Calculated properties

According to TPSS, Co2NiAl3 (P4/mmm) (on the lattice of Co2PtAl3) has a density of states within about 0.2 eV of the Fermi level of 0.376 states/eV per atom.
According to PBEsol, scheelite-type LuVO4 (I41/a) has a theoretical band gap of 2.55 eV. Experiment gives LuVO4 (I41/amd) a band gap of 3.76 eV (optical absorption).
According to AM05, AlPtTi (P6₃/mmc) (remark: doubtful: it includes the strain energy of another functional's geometry) has a formation energy of -0.91 eV/atom.
According to PBEsol, spinel cadmium indate (Fd-3m) (+2.4% biaxial strain parallel to (111), zero out-of-plane strain) (remark: without LO-TO splitting) has a highest zone-center phonon of 541 cm-1.
At the PET-OMat-S+D3(BJ) (machine-learned potential) level, ZB gallium arsenide (+2.4% uniaxial deformation along [111]) shows a volume of 23.3 Å³/atom. When unstrained GaAs (F-43m) is measured, the volume is 22.59 Å³/atom (diffraction).
According to r²SCAN, MgTe₂Zn (Pmc2₁) (ε_biax = -2.4% in the (100) plane) has a longest distance from Mg to its first shell of neighbours of 2.765 Å and a strain normal to the (100) plane of 2.321 %.
According to HSE12s, O₁₂SbY₆ (R-3) has a volume of 13.3 Å³/atom.
According to PBEsol, Cs2RbIr3S6 (Cm) has a formation energy of -0.74 eV/atom.
At the vdW-DF2 level, HfPd (P21/m) shows a volume of 20.0 Å³/atom.
At the LDA level, C₂Mo₂V (R-3m) shows a formation energy of -0.29 eV/atom.
According to PET-OMat-S (machine-learned potential), Ti3TaC2As2 (P3m1) has a volume of 13.6 Å³/atom.
At the HSE06 level, CoIrNb (P6₃/mmc) (pressurized to 8 GPa) shows a volume of 13.2 Å³/atom.
According to r²SCAN, La₄N₃ (Pm-3m) has a volume of 21.0 Å³/atom.
At the HSE06 level, GeLa₂Ru₂Si (P4mm) (pressurized to 8 GPa) shows a density of states within about 0.2 eV of the Fermi level of 0.635 states/eV per atom.
At the M11 level, HgK₂Se₄Si (I-42m) (+2.4% uniaxial deformation along [001]) shows a theoretical smallest direct gap of 6.906 eV.
According to HSE06, MgS₄SeZn₄ (R3m) has a theoretical smallest direct gap of 2.819 eV.